When PbN3Cl (P2_1/m) ([001] axis strained by +2.4%, remaining dimensions unchanged) is calculated with HSE, the theoretical band gap is 3.82 eV.
When ordered MgSn0.5Si0.5N2 (I-42m) ([100] axis strained by -4.5%, remaining dimensions unchanged) is calculated with GGA-PBEsol, the ε(0) is 9.1.
When Ba3SrGa4Si4 (P-6m2) (-1.5% uniaxial strain along [0001]) is calculated with MS-PBEl, the DOS within ~0.4 eV of EF is 0.430 states/eV per atom, the E_strain is 1.590 meV/atom and the uniaxial tensile stress (negative in compression) is -1.205 GPa.
When Ag3SO4F (P-43m) ([110] axis strained by -3%, remaining dimensions unchanged) is calculated with SevenNet-l3i5 (machine-learned potential) (remark: without LO-TO splitting), the top zone-centre optical mode is 970 cm⁻¹.
We ran optB88-vdW on intermetallic Ti2CuAg3 (P-6m2) ((11-20) plane strained biaxially by +1.5%) and found that its mean atomic volume is 16.5 Å3/atom.
We ran WC on zeta′-SnAu5 and found that its DOS within ~0.4 eV of EF is 0.285 states/eV per atom.
We ran rev-vdW-DF2 on ordered Sn0.5Ge0.5S0.25Te0.5Se0.25 (Pm) and found that its theoretical band gap is 0.45 eV.
When ordered Ga0.4Al0.6N (I4/mmm) (shear strain of +2.4% between the [110] and [001] directions) is calculated with r²SCAN+rVV10, the theoretical band gap is 2.52 eV. In experiments on Ga0.4Al0.6N (alloy, P63mc), the band gap is 5.0 eV (film, 10 K, band-edge photoluminescence peak).
We ran r²SCAN on intermetallic Ta3Ir6Cu2Au (Immm) and found that its calculated density is 18.83 g/cm3, its mean nearest-neighbor separation is 2.677 Å, its length of lattice vector a is 4.027 Å, its unit-cell edge length b is 7.328 Å, its cell parameter along the c axis is 12.07 Å and its mean interatomic distance between copper and its 12 nearest neighbouring atoms is 2.745 Å.
We ran r²SCAN on ordered PbS0.5Se0.25Te0.25 (P4mm) (uniaxial [100] strain of +1.5%) and found that its mean atomic volume is 30.1 Å3/atom.
We ran rVV10 on CdBiSbF8 (Cm) and found that its Voigt–Reuss–Hill shear modulus is 18.62 GPa, its E_VRH is 48.74 GPa and its VRH Poisson's ratio is 0.309.
We ran rMGGAC on BiAg3S2Te2 (C2) and found that its DOS within ~0.2 eV of EF is 0.412 states/eV per atom.
We ran HISS on ZrTiGe (zirconium titanium germanide) (P4/nmm) and found that its DOS within ~0.4 eV of EF is 0.564 states/eV per atom.
When columbite TiO2 (shear strain of +3.6% between the [001] and [100] directions) is calculated with GFN1-xTB (tight binding), the theoretical band gap is 2.02 eV. Measurements on TiO2 (Pbcn) find an optical gap of 3.18 eV (nanostructure, roughly, taken as an indirect gap, at an unstated temperature, by EELS and diffuse reflectance, on a nanocrystalline powder).
We ran r²SCAN+D3(BJ) on NaHClBr (Cm) and found that its theoretical smallest valence-to-conduction band gap at the same k-point is 5.372 eV.
When TaRhCo (P63/mmc) (-1.5% biaxial strain in the (0001) plane) is calculated with HSE, the DOS within ~0.2 eV of EF is 0.617 states/eV per atom, the E_strain is 11.29 meV/atom and the direction-averaged in-plane stress σip (positive for tension) is -9.305 GPa.
We ran LC-ωPBE on rock-salt PbSe (Fm-3m) (+4.5% shear strain between [110] and [001]) and found that its theoretical band gap is 3.89 eV. As measured, unstrained PbSe (cubic, Fm-3m) has a band gap of 0.27 eV (300 K).
We ran r²SCAN+D3(BJ) on As4Se3 (R-3m) (uniaxial [1-100] strain of -0.75%) and found that its E_strain is 0.341 meV/atom and its uniaxial tensile stress (negative in compression) is -0.646 GPa.
When intermetallic Ir4Co (R-3m) is calculated with GGA-PBEsol, the shear sound speed (polycrystalline) is 3.272 km s⁻¹ and the Debye temperature ΘD from the average sound velocity is 454.4 K.
When Sc2GaN3 (P2/m) is calculated with GGA-PBEsol (remark: without LO-TO splitting), the top zone-centre optical mode is 684 cm⁻¹.
We ran HSE12 on intermetallic PdAuIn2 (P-3m1) ((0001) biaxial strain, ε∥ = +3%, ε⊥ = 0) and found that its DOS within ~0.2 eV of EF is 0.341 states/eV per atom, its average electron speed at the Fermi level is 11.05 10⁵ m/s, its E_strain is 20.31 meV/atom and its direction-averaged in-plane stress σip (positive for tension) is 4.795 GPa.
We ran r²SCAN on YScN2 (yttrium scandium nitride) (Pmmn) ((001) plane strained biaxially by +0.75%) and found that its maximum first-shell Sc–neighbour separation r_max is 2.386 Å and its relative change in the (001) interplanar spacing is -0.346 %.
We ran GGA-PBEsol on Au2BaSiTe3Se (Cm) and found that its calculated density is 7.407 g/cm3, its mean nearest-neighbor separation is 2.583 Å, its length of lattice vector a is 9.885 Å, its unit-cell edge length b is 9.440 Å, its cell parameter along the c axis is 6.499 Å and its conventional unit cell angle β is 131.0 °.
When intermetallic La2CoGa (R3m) is calculated with BEEF-vdW (remark: doubtful: it relaxed to a cell whose proportions differ from the given one's by over 8%), the mean atomic volume is 26.8 Å3/atom.
We ran r²SCAN+D3(BJ) on ordered BiSbS0.5Se0.5Te2 (Cm) ([001] axis strained by +2%, remaining dimensions unchanged) and found that its lowest ω_opt(Γ) (< 0 if imaginary) is 34.95 cm⁻¹.
When Sn3S2Se4 (P-3m1) is calculated with TM (remark: doubtful: it includes the strain energy of another functional's geometry), the heat of formation is -0.49 eV atom⁻¹.
We ran AM05 on ZrTiAs (zirconium titanium arsenide) (I4/mmm) (pressurized to 15 GPa) and found that its DOS within ~0.2 eV of EF is 0.521 states/eV per atom.
We ran LDA (VWN) on Sc2CAs (P63/mmc) and found that its theoretical band gap is 0.00 eV.
When CsRb2TcO4 (cesium rubidium technetium oxide) (I-4) is calculated with GGA-PBEsol, the mean atomic volume is 22.0 Å3/atom.
We ran HSE on Ga2V4CN (P-3m1) (remark: doubtful: the average over energy may be far from the value at the Fermi level itself, and can even change the other way) and found that its DOS within ~0.2 eV of EF is 0.382 states/eV per atom.
We ran r²SCAN on SiO2 (I-42d) (uniaxial [110] strain of +3%) and found that its E_strain is 2.112 meV/atom and its uniaxial tensile stress (negative in compression) is 1.531 GPa.
When Ba4InGa5Si2 (Imm2) is calculated with GGA-PBEsol, the theoretical band gap is 0.00 eV.